DFT results

| compound | symmetry | case | functional | remark | result | experimental value |
|---|---|---|---|---|---|---|
| rock-salt gadolinium nitride | - | - | DFT-r2SCAN | - | cohesive energy 6.18 eV per atom | - |
| cubic CsPbCl3 | Pm-3m | - | r²SCAN0 | - | energy of formation -1.77 eV/atom | - |
| monoclinic B4C (boron carbide) | Cm, no. 8 | - | PET-MAD (a learned potential that was trained on r²SCAN), at its own relaxed structure and not DFT's | - | energy of formation -0.12 eV/atom | B4C (R-3m): formation enthalpy -71.1 kJ/mol (298.15 K) |
| γ′-Fe4N | Pm-3m | - | optB86b-vdW | - | volume 10.6 Å³/atom | Fe4N (P-43m): volume 10.89 Å³/atom (diffraction) |
| orthorhombic B6 Na3 O13 V1 | P2_12_12_1, no. 19 | on the r2SCAN structure | DFT-HSE06 | - | calculated band gap 5.16 eV | - |
| orthorhombic dicalcium germanide | - | - | r²SCAN-L | - | energy of formation -0.69 eV/atom | - |
| tellurium-I | - | - | r²SCAN+D3 | - | calculated band gap 0.36 eV | band gap 0.33 eV (0 K) |
| half-Heusler YNiSb | - | - | DFT-PBEsol | - | volume 20.5 Å³/atom | volume 20.96 Å³/atom (diffraction) |
| rock-salt vanadium monoxide | Fm-3m, no. 225 | - | rVV10 | - | volume 9.8 Å³/atom | volume 8.74 Å³/atom (diffraction) |
| orthorhombic Li2GeO3 (lithium metagermanate) | Cmc2_1, no. 36 | - | PBE+D3 | without LO-TO splitting | top optical phonon 780 cm-1 | - |
| cubic yttria | Ia-3, no. 206 | - | DFT-r2SCAN | - | isotropic shear modulus 66.1 GPa; isotropic Young's modulus 173 GPa; isotropic Poisson's ratio 0.307; elastic constant C11 223 GPa; elastic constant C12 112 GPa; elastic constant C13 112 GPa | shear modulus 67 GPa, Young's modulus 181.1 GPa (polycrystal, 293 K), Poisson's ratio 0.3 (polycrystal, 99.99% dense, ultrasonic pulse-echo), C11 233 GPa (cubic, single crystal, 298 K), C12 101 GPa (cubic, single crystal, 298 K) |
| hexagonal Ga3 Sc5 | P6_3/mcm, no. 193 | on the r2SCAN structure | RPA | - | cohesive energy 4.04 eV per atom | - |
| cubic CoS2 (cobalt disulfide) | Pa-3, no. 205 | - | DFT-r2SCAN | - | isotropic shear modulus 65.8 GPa; isotropic Young's modulus 166 GPa; isotropic Poisson's ratio 0.262; elastic constant C11 185 GPa; elastic constant C12 82.0 GPa; elastic constant C13 82.0 GPa | - |
| beta-NaFeO2-type lithium thiogallate | - | - | vdW-DF2 | - | energy of formation -1.16 eV/atom | - |
| CdCl2-type nickel(II) iodide | R-3m, no. 166 | on the r2SCAN structure | DFT-HSE06 | on the structure from r²SCAN, of the electrons alone, at long wavelengths | refractive index 2.28; birefringence 0.400 | - |
| zinc-blende AlAs | F-43m | on the r2SCAN structure | B3LYP | - | calculated band gap 2.75 eV | band gap 2.16 eV (298 K) |
| NaI | Fm-3m | - | rev-vdW-DF2 | - | energy of formation -1.30 eV/atom | formation enthalpy -69.28 kcal/mol, or -1.502 eV/atom (291 K) |
| tetragonal thallium indium ditelluride | I4/mcm, no. 140 | on the r2SCAN+rVV10 structure | r²SCANh | - | calculated band gap 1.12 eV | band gap 0.86 eV (indirect) |
| orthorhombic Cd1 Cs2 Se8 Sn3 | P2_12_12_1, no. 19 | - | vdW-DF-cx | - | volume 32.7 Å³/atom | volume 33.44 Å³/atom (293 K, diffraction) |
| HgCr2Se4 | Fd-3m | - | rVV10 | - | energy of formation -0.38 eV/atom | - |
| copper aluminate spinel | - | - | optB88-vdW | - | spin moment of Cu 0.61 μB | - |
| monoclinic Cl2 Nb1 S2 | C2/m, no. 12 | - | DFT-HSE06 | it relaxed far from the starting structure | volume 26.2 Å³/atom | volume 21.90 Å³/atom (diffraction) |
| orthorhombic CrAs (chromium arsenide) | Pnma, no. 62 | - | DFT (LDA) | - | spin moment of Cr 0.35 μB; spin moment of As 0.01 μB | ordered moment 1.7 μB (MnP type, for Cr, double helical order) |
| trigonal Bi2 O6 Sr1 | P-31m, no. 162 | on the r2SCAN structure | HSE06 with spin-orbit coupling | - | calculated band gap 2.81 eV | optical gap 1.93 eV (diffuse reflectance) |